Calculations on Tb₂Ir₂Hg (space group Immm, #71) with r2SCAN yield a crystallographic density D_x of 14.01 g cm⁻³ and a total density of states (TDOS) at E_F of 0.584 per eV per atom.

Calculations on triboron silicide (space group Imma, #74) with the study of doping limits (r2SCAN, against HSE06's band edges) yield an n-type doping limit below the conduction band minimum of -0.41 eV, a p-type pinning level E_pin − E_VBM of -0.09 eV and a minimum of the electron and hole doping limits of -0.41 eV.

Calculations on Fe₄Pt (space group I4/m, #87) with r2SCAN yield a compression modulus of 197 GPa.

Calculations on orthorhombic zinc germanium dinitride (space group Pna2₁, #33) with DD-r2SCANH with spin-orbit coupling yield a calculated E_g of 3.72 eV. Experiment gives it a band gap of 3.2 eV.

With HSE06, we obtain for Cd₁₅PdO₈Te₈ (space group C2, #5) a calculated E_g of 0.43 eV.

Calculations on pyrite-type ruthenium disulphide (space group Pa3̄, #205) with r2SCAN yield a crystallographic density D_x of 6.14 g cm⁻³, an energy above the convex hull of competing phases of -413 meV per atom and an E_coh of 4.77 eV atom⁻¹. Measurements on RuS2 (Pa-3) find a density of 6.248 g/cm³ (pyrite, 298 K, X-ray diffraction) and a cohesive energy of 4.88 eV per atom.

Calculations on SbTeSe₄ (space group P1̄, #2) with r2SCAN+rVV10 yield an E_form of -0.05 eV atom⁻¹.

With a fit to the RPA's screening (on r2SCAN's bands), we obtain for SrGeSe₂ (space group Pmc2₁, #26) a screening parameter μ of 1.19 Å⁻¹.

Calculations on the (1 1 0) surface plane of Mg₂Rh₃Zn (space group Cmmm, #65) with r2SCAN yield a surface energy of 1.89 J/m2.

With r2SCAN, we obtain for antifluorite diberyllium carbide a crystallographic density D_x of 2.47 g cm⁻³, an energy above the convex hull of competing phases of -289 meV per atom and an E_coh of 5.36 eV atom⁻¹. As measured, Be2C (Fm-3m) has a density of 2.44 g/cm³ (X-ray) and a cohesive energy of 5.12 eV per atom (cubic, atomization energy from thermochemical data at 298 K).

With r2SCAN, we obtain for the (1 0 1) surface plane of AuBe₈Ge₇As₁₆ (space group I4̄, #82) a surface energy of 0.90 J/m2.

With r2SCAN, we obtain for Hf₂₄MnGe₁₅ (space group Imm2, #44) an E_form of -0.70 eV atom⁻¹.

With r2SCAN, we obtain for RbBaAg₂Te₄ (space group I4mm, #107) a V/N of 32.7 Å^3/atom.

With r2SCAN0, we obtain for Sr₇MnZr₈(BO₃)₁₆ (space group R3̄, #148) a crystallographic density D_x of 4.09 g cm⁻³ and an energy above the convex hull of competing phases of 17 meV per atom.

Calculations on hafnium dioxide (space group Pbcn, #60) with r2SCAN yield a hole polaron level above the VBM of 1.93 eV, a STH binding energy of 0.71 eV and a STH level depth on oxygen of 1.93 eV.

Calculations on the (0 0 1) surface plane of Hf₃TiN₂ (space group C2/m, #12) with r2SCAN yield a work function Φ of 3.81 eV.

Calculations on Cd₄GeSe₆ (space group Cc, #9) with r2SCAN+rVV10 yield a V/N of 26.4 Å^3/atom. Experimentally, it has a volume of 26.27 Å³/atom (293 K, diffraction).

Calculations on RhBi₃ (space group Pnma, #62) with r2SCAN+rVV10 yield a shear modulus G of 18 GPa and a Young's modulus of 48 GPa.

With r2SCAN, we obtain for a neutral V_S center in Ag₂BeSiS₄ (space group Pc, #7) (S-rich) a formation energy E_f of 2.34 eV.

Calculations on Sc₃Al₅O₁₂ (space group Ia3̄d, #230) with r2SCAN yield a hole polaron level above the VBM of 2.48 eV and a STH binding energy of 0.816 eV.

Calculations on stannite Cu₂HgGeTe₄ (space group I4̄2m, #121) with r2SCAN yield a crystallographic density D_x of 6.59 g cm⁻³, an energy above the convex hull of competing phases of 1 meV per atom and an E_coh of 2.80 eV atom⁻¹. Measurements on it find a density of 6.783 g/cm³ (stannite, 300 K, X-ray).

With learned potential, on a structure that it relaxed and DFT didn't, we obtain for the (101) surface of L10 MnPd (space group P4/mmm) (slab: large) a CO adsorption energy E_ads by machine-learned force field (MLFF-optimised geometry, not re-optimised with DFT) of -0.69 eV.

With r2SCAN+rVV10, we obtain for CdSnAsP (space group Cc, #9) a crystallographic density D_x of 5.28 g cm⁻³, an energy above the convex hull of competing phases of 2 meV per atom and an E_coh of 3.01 eV atom⁻¹.

With r2SCAN, we obtain for TiRh₄In₃ (space group I4/mmm, #139) a shear modulus G of 72 GPa and a Young's modulus of 191 GPa.

With r2SCAN+rVV10, we obtain for the (0 2 1) surface plane of Rb₂SrBr₄ (space group Pbam, #55) a surface energy of 0.32 J/m2.

Calculations on BiNbO4 (space group P-1) with HSE06 yield a calculated E_g of 3.83 eV. As measured, it has a band gap of 3.36 eV (powder, diffuse reflectance).

Calculations on SrSi2 (space group P-3m1) with r2SCAN+rVV10 yield an equilibrium crystal shape (ECS) elongation of 1.23, a particle flatness (Wulff model) of 1, a dominant facet family's share of the equilibrium crystal shape (ECS) area of 25 %, a weighted surface energy γ̄ (Wulff shape) of 0.787 J/m2, a formation energy of a 5-nanometer particle of -0.296 eV atom⁻¹ and a sphericity (Wulff construction) of 0.95.

With r2SCAN+rVV10, we obtain for Pb₈Sn₇WTe₁₆ (space group Cm, #8) a V/N of 32.6 Å^3/atom.

With r2SCAN, we obtain for Nb3Tc2 (space group I4/mmm) an E_form of -0.36 eV atom⁻¹.

With r2SCAN+rVV10, we obtain for Nb3Cr3N (space group Fd-3m) a shear modulus G of 121 GPa and a Young's modulus of 309 GPa.

Calculations on Ti₂ReB₂ (space group P4/mbm, #127) with r2SCAN yield an E_form of -0.90 eV atom⁻¹.

With r2SCAN, we obtain for BaRh5P2 (space group Immm) a compression modulus of 146 GPa.